{"formula": "BiSb₅Te₉", "case": "2D sheet, uniaxially strained in-plane by +1%, normal to a shortest lattice vector", "xc": "DFT (PBE)", "theoretical band gap [eV]": 0.63}
{"formula": "ScNbO₄", "sg": "P4̄m2, tetragonal", "xc": "DFT (PBE)", "formation energy [eV/atom]": -2.96}
{"formula": "Hf₃NbFe₈", "sg": "P3m1, trigonal", "case": "ferromagnetic configuration", "xc": "DFT (r2SCAN)", "density of states within about 0.4 eV of the Fermi level [states/eV per atom]": 0.611, "spin polarisation near the Fermi level [%]": 9.36, "largest spin moment on one atom [μB]": 2.538}
{"formula": "CuS₂", "sg": "Pnnm, orthorhombic", "xc": "r2SCAN+D3(BJ)", "remark": "doubtful: it includes the strain energy of another functional's geometry", "formation energy [eV/atom]": -0.28}
{"formula": "MgSnO₃", "sg": "R32, rhombohedral", "case": "uniaxially strained by -2.4% along [112̄0]", "xc": "DFT (PBEsol)", "energy relative to the unstrained cell [meV/atom]": 4.365, "uniaxial stress, positive in tension [GPa]": -4.868}
{"formula": "NbNiSi", "sg": "P4₂22, tetragonal", "xc": "DFT (r2SCAN)", "density of states within about 0.4 eV of the Fermi level [states/eV per atom]": 0.760}
{"formula": "AuSbV₂O₇", "sg": "C2, monoclinic", "xc": "LDA+U", "theoretical smallest direct gap [eV]": 2.013}
{"formula": "Ti3SiO8", "sg": "C2/m", "case": "on the lattice of Ge3SiO8", "xc": "DFT (PBEsol)", "hole mass (harmonic mean over directions) [m_e]": 2.012}
{"formula": "NaZnP", "sg": "P4/nmm", "xc": "revPBE", "theoretical smallest direct gap [eV]": 1.022}
{"formula": "GaN", "xc": "hybrid DFT (HSE06)", "theoretical smallest direct gap [eV]": 3.044, "observed": "band gap = 3.5 eV (bulk)"}
{"formula": "rock-salt LiI", "xc": "DFT (r2SCAN)", "volume [Å³/atom]": 26.9, "observed": "volume = 27.00 Å³/atom (diffraction)"}
{"formula": "SrCaHf2O6", "sg": "I-42m", "xc": "mBJ", "electron effective mass [m_e]": 0.95}
{"formula": "Si₇C₃", "sg": "R3m, rhombohedral", "xc": "PET-OMAD-S (machine-learned potential)", "elastic Debye temperature [K]": 660.3}
{"formula": "cubic BaZrO₃", "sg": "Pm3̄m, cubic", "case": "constrained to the SrZrO₃ lattice", "xc": "TASK", "remark": "doubtful", "hole mass (harmonic mean over directions) [m_e]": 1.230}
{"formula": "NaLiS₂", "sg": "P6₃/mmc, hexagonal", "xc": "SCAN", "remark": "doubtful: it includes the strain energy of another functional's geometry", "formation energy [eV/atom]": -1.08}
{"formula": "Hg₂TeS", "sg": "R3̄m, rhombohedral", "xc": "DFT (PBEsol)", "density of states within about 0.2 eV of the Fermi level [states/eV per atom]": 0.562, "mean Fermi velocity [10⁵ m/s]": 5.514}
{"formula": "Fe3GaN", "sg": "Pm-3m", "xc": "DFT (r2SCAN)", "density of states within about 0.2 eV of the Fermi level [states/eV per atom]": 0.725}
{"formula": "CdH₂O₂", "sg": "P3̄m1, trigonal", "case": "+4.5% uniaxial deformation along [112̄0], cell otherwise fixed", "xc": "rev-vdW-DF2", "hole mass (harmonic mean over directions) [m_e]": 1.227, "energy relative to the unstrained cell [meV/atom]": 5.839, "uniaxial stress, positive in tension [GPa]": 4.493}
{"formula": "HfSnO₄", "sg": "R3̄m, rhombohedral", "case": "external pressure of 10 GPa", "xc": "DFT (PBEsol)", "volume [Å³/atom]": 10.4}
{"formula": "Pd3PtGe2Si2", "sg": "Pm", "xc": "rSCAN", "density of states within about 0.2 eV of the Fermi level [states/eV per atom]": 0.284}
{"formula": "HgZn₃S₄", "sg": "P3m1, trigonal", "case": "+1.5% (0001) biaxial strain", "xc": "DFT (PBE)", "remark": "doubtful", "mean electronic relative permittivity": 6.886, "long-wavelength refractive index (mean over directions)": 2.624}
{"formula": "MgCdCo₄O₈", "sg": "F4̄3m, cubic", "case": "-0.75% (110) biaxial strain", "xc": "CHGNet 0.3.0 (machine-learned potential)", "energy relative to the unstrained cell [meV/atom]": 0.445, "mean in-plane stress, positive in tension [GPa]": -0.972}
{"formula": "MoOS", "sg": "F4̄3m, cubic", "case": "[001], [110] shear strain component = +5.4%", "xc": "DFT-LDA", "theoretical band gap [eV]": 0.00}
{"formula": "NbMo₇", "sg": "C2/m, monoclinic", "xc": "RPBE", "density of states within about 0.2 eV of the Fermi level [states/eV per atom]": 0.579}
{"formula": "alpha-GeTe", "sg": "R3m, rhombohedral", "case": "uniaxially strained by +1% along [112̄0]", "xc": "DFT (PBEsol)", "volume [Å³/atom]": 26.3, "observed": "unstrained GeTe (Fm-3m): volume = 26.81 Å³/atom (diffraction)"}
{"formula": "1T-PtS₂", "case": "-3.6% (0001) biaxial strain", "xc": "rev-vdW-DF2", "volume [Å³/atom]": 18.4, "observed": "unstrained PtS2 (P-3m1): volume = 18.26 Å³/atom (diffraction)"}
{"formula": "Ni₂GeSi", "sg": "P2₁/m, monoclinic", "xc": "DFT (PBEsol)", "shortest distance from Si to its first shell of neighbours [Å]": 2.265, "longest distance from Si to its first shell of neighbours [Å]": 2.384}
{"formula": "WMo3S8", "sg": "Imm2", "case": "-1.2% biaxial strain in the (010) plane", "xc": "MACE-MPA-0+D3(BJ) (machine-learned potential)", "energy relative to the unstrained cell [meV/atom]": 5.967, "mean in-plane stress, positive in tension [GPa]": -4.594}
{"formula": "LuAuSn", "sg": "F4̄3m, cubic", "xc": "DFT (PBEsol)", "density of states within about 0.2 eV of the Fermi level [states/eV per atom]": 0.070}
{"formula": "B2 CoFe", "sg": "Pm-3m", "xc": "optB88-vdW", "magnetic moment [μB/atom]": 2.22, "observed": "saturation moment per atom = 2.35 μB (CuZn type, 0 K, ordered state)"}
{"formula": "Mg₂AsCl", "sg": "P3m1, trigonal", "xc": "DFT (PBEsol)", "lattice constant a [Å]": 4.032, "lattice constant c [Å]": 6.495, "density [g/cm³]": 2.887, "mean distance to the nearest neighbour [Å]": 2.532, "shortest distance from As to its first shell of neighbours [Å]": 2.584, "longest distance from As to its first shell of neighbours [Å]": 2.675}
{"formula": "InGaZnO4", "sg": "R3m", "case": "-1% uniaxial strain along [11-20]", "xc": "DFT (PBEsol)", "energy relative to the unstrained cell [meV/atom]": 0.592, "uniaxial stress, positive in tension [GPa]": -1.612}